La2MgNi2 (P4/mbm)
functional: r2SCAN, at 300 K with vibrations
volume at 300 K with vibrations by r2SCAN: 23.00 Å³ per atom

AuCu3-type YTl3
functional: r2SCAN, at 300 K with vibrations
volume at 300 K with vibrations by r2SCAN: 27.01 Å³ per atom
expt.: volume 25.63 Å³/atom (diffraction)

ZnV2O6 (P-1)
functional: r2SCAN, at 300 K with vibrations
volume at 300 K with vibrations by r2SCAN: 11.30 Å³ per atom
expt.: ZnV2O6 (C2): volume 11.07 Å³/atom (diffraction)

orthorhombic Ag3Sn
functional: r2SCAN, at 300 K with vibrations
volume at 300 K with vibrations by r2SCAN: 19.23 Å³ per atom
expt.: volume 18.49 Å³/atom (diffraction)

rocksalt TiC
functional: r2SCAN, at 300 K with vibrations
volume at 300 K with vibrations by r2SCAN: 10.23 Å³ per atom
expt.: volume 10.13 Å³/atom (diffraction)

chalcopyrite LiInS2 (I-42d)
functional: r2SCAN, at 300 K with vibrations
volume at 300 K with vibrations by r2SCAN: 23.15 Å³ per atom
expt.: LiInS2 (Pna21): volume 22.43 Å³/atom (diffraction)

Ca2MgNi3N3 (P-62m)
functional: r2SCAN, at 300 K with vibrations
volume at 300 K with vibrations by r2SCAN: 16.39 Å³ per atom

Tm2NiAs2 (P6_3/mmc)
functional: r2SCAN, at 300 K with vibrations
volume at 300 K with vibrations by r2SCAN: 19.81 Å³ per atom
expt.: volume 19.85 Å³/atom (diffraction)